| crystal | space group | case | experiment | functional | remark | result |
|---|---|---|---|---|---|---|
| Ba1 Be1 H1 Sb1 | P3m1 | - | - | PET-OMAD-S (machine-learned potential) | - | lowest optical phonon at the zone centre (negative if imaginary) 107.3 cm⁻¹ |
| Mg1 Pd2 Pt2 | Immm | - | - | LAK | - | density of states within about 0.4 eV of the Fermi level 0.850 states/eV per atom |
| O3 S1 | P2₁/c | +2% (010) biaxial strain | - | evGW@r²SCAN | - | calculated smallest direct gap 10.47 eV |
| Ag1 Cd1 O4 Sb1 | I4̄ | cell parameters taken from AgZnSbO₄ | - | MACE-MPA-0 (machine-learned potential) | - | lowest optical phonon at the zone centre (negative if imaginary) 40.03 cm⁻¹ |
| zinc-blende InBi | - | - | InBi (P4/nmm): volume = 29.88 Å³/atom (diffraction) | r²SCAN | - | volume 38.5 Å³/atom |
| Ag3 F7 Ti1 | R3m | - | - | HSE | - | calculated band gap 3.30 eV |
| Ba1 Cu4 O6 Pb1 | C2/m | - | - | HSE | - | bulk modulus 99 GPa |
| In4PAs2Sb | P-42m | - | - | SCAN | doubtful: it includes the strain energy of another functional's geometry | formation energy -0.27 eV/atom |
| ordered Mg₀.₂₅Hg₀.₂₅Zn₀.₅Se | P3m1 | - | - | MACE-MPA-0+D3(BJ) (machine-learned potential) | - | lowest optical phonon at the zone centre (negative if imaginary) 23.10 cm⁻¹ |
| Au1 Sn2 | Pnnm | +4.5% (010) biaxial strain, out-of-plane dimension fixed | - | r²SCAN | - | density of states within about 0.2 eV of the Fermi level 0.482 states/eV per atom; energy relative to the unstrained cell 36.55 meV/atom; mean in-plane stress, positive in tension 4.309 GPa |
| Al3 As1 B1 P3 | Pmm2 | - | - | r²SCAN | doubtful | static dielectric constant 10.3 |
| Ga1 P1 S2 Se2 | C2 | - | - | LDA | - | electron effective mass 0.59 m_e |
| Ga3PBi2 | P3m1 | - | - | GGA-PBEsol | - | volume 27.6 Å³/atom |
| ordered In₀.₆Al₀.₄P₀.₈Sb₀.₂ | R3m | - | - | r²SCAN | doubtful: the gap is so narrow that the bands may be crossed or inverted | calculated band gap 0.01 eV |
| NaSr2InI2Br4 | P1 | - | - | r²SCAN+D3(BJ) | without LO-TO splitting | highest zone-center phonon 152 cm-1 |
| Cu1 O3 Si1 | Pmma | -3% [010] uniaxial strain | - | r²SCAN+rVV10 | not the ground state | largest spin moment on one atom 0.691 μB |
| ZrS2Br2 | C2/m | -1% biaxial strain in the (001) plane | - | r²SCAN+D3(BJ) | without LO-TO splitting | highest zone-center phonon 558 cm-1 |
| PdSn2 | Pnnm | - | PdSn2 (phase not stated): band gap = 0 eV (a metal, no gap) | r²SCAN+rVV10 | - | calculated band gap 0.00 eV |
| FeO2 | P42nm | +1.6% uniaxial strain along [100] | - | PBE0 | - | calculated band gap 1.97 eV |
| Nb2 Ni1 Si2 | Immm | - | - | SevenNet-0 (machine-learned potential) | - | lowest optical phonon at the zone centre (negative if imaginary) 76.29 cm⁻¹ |
| Au1 Hf1 Ti1 | P4/nmm | - | - | SCAN | - | calculated band gap 0.00 eV |
| Al1 Cl1 Se1 | P3m1 | - | - | rVV10 | - | volume 26.2 Å³/atom |
| Al1 Co1 Li1 V1 | F4̄3m | +2.4% (001) biaxial strain, out-of-plane dimension fixed | - | HSE | - | calculated band gap 0.89 eV |
| Ag1 Pd1 Pt1 Sb1 | F4̄3m | - | - | r²SCAN | - | formation energy -0.22 eV/atom |
| Cl3 Cs2 Tl1 | Immm | +1.5% (001) biaxial strain | - | HSE | - | calculated band gap 4.99 eV |
| Ag2 Co3 Cu3 | P3m1 | - | - | HSE | - | volume 13.7 Å³/atom |
| TaNiGa | F-43m | +2% biaxial strain in the (001) plane, other dimensions held | - | PET-OMat-S (machine-learned potential) | - | energy relative to the unstrained cell 14.29 meV/atom; mean in-plane stress, positive in tension 6.956 GPa |
| C1 Ge3 Pb2 Sn2 | Pmm2 | - | - | r²SCAN | - | lowest optical phonon at the zone centre (negative if imaginary) 33.26 cm⁻¹ |
| Hf1 Mo1 Si4 W2 | Pm | - | - | LDA | - | density of states within about 0.2 eV of the Fermi level 0.465 states/eV per atom |
| Pd1 Ta3 | Cmmm | - | - | HSEsol | - | transverse speed of sound in a polycrystal 1.852 km/s; elastic Debye temperature 243.6 K |
| Ba2 H7 Re1 | Cm | +1.6% (001) biaxial strain, out-of-plane dimension fixed | - | vdW-DF3-opt2 | - | energy relative to the unstrained cell 2.011 meV/atom; mean in-plane stress, positive in tension 1.478 GPa |
| As1 Cu1 Se1 | P3̄m1 | - | - | HSE | - | calculated band gap 0.00 eV |